Calculated properties

PBEsol gives PbZnSSe (P4/mmm) a volume of 22 Å³ per atom.
MACE-MPA-0 (machine-learned potential) predicts that tetragonal PtZrPb3S7 (No. 107) has a volume of 25 Å³ per atom.
PBEsol gives orthorhombic Mo3NbTaTi (No. 35) a volume of 16 Å³ per atom.
MACE-MPA-0 (machine-learned potential) gives hexagonal CuCo (No. 187) ((10-10)-plane biaxial strain: +0.75%) a volume of 12 Å³ per atom.
r2SCAN gives hexagonal ZnS (No. 194) a volume of 16 Å³ per atom. In the lab, ZnS (4-layer polytype, P63mc) shows a volume of 19.81 Å³/atom (diffraction).
PET-OMat-S (machine-learned potential) gives trigonal Mg6Cd2S5Se3 (No. 156) a volume of 25 Å³ per atom.
rev-vdW-DF2 predicts that rhombohedral WTiCN (No. 160) has a volume of 10 Å³ per atom.
PET-MAD-S 1.6 (machine-learned potential) gives monoclinic GaIn2N3 (No. 8) ((010)-plane biaxial strain: -1.5%) a volume of 14 Å³ per atom.
CHGNet 0.3.0 (machine-learned potential) gives tetragonal Mg2SSe (No. 115) (uniaxial strain ∥ [110]: -1%) a volume of 25 Å³ per atom.
PBE gives tetragonal NbZrSr2O6 (No. 123) a volume of 14 Å³ per atom.
r2SCAN predicts that hexagonal Cu6MoNb (No. 187) (at p = 2 GPa) has a volume of 13 Å³ per atom.
SevenNet-0+D3(BJ) (machine-learned potential) predicts that Sc2GaAlO6 (R3) has a volume of 10 Å³ per atom.
PBE predicts that trigonal Zn2HgCdS4 (No. 156) (at p = 2 GPa) has a volume of 23 Å³ per atom.
r2SCAN gives tetragonal Pb4C3Ge (No. 115) (at p = 4 GPa) a volume of 21 Å³ per atom.
PBE+D3(BJ) gives monoclinic Ag2H2PCl (No. 6) ((100)-plane biaxial strain: +1%) a volume of 18 Å³ per atom.
MACE-MPA-0 (machine-learned potential) predicts that Mo2Co (Fm-3m) (at 10 GPa) has a volume of 15 Å³ per atom.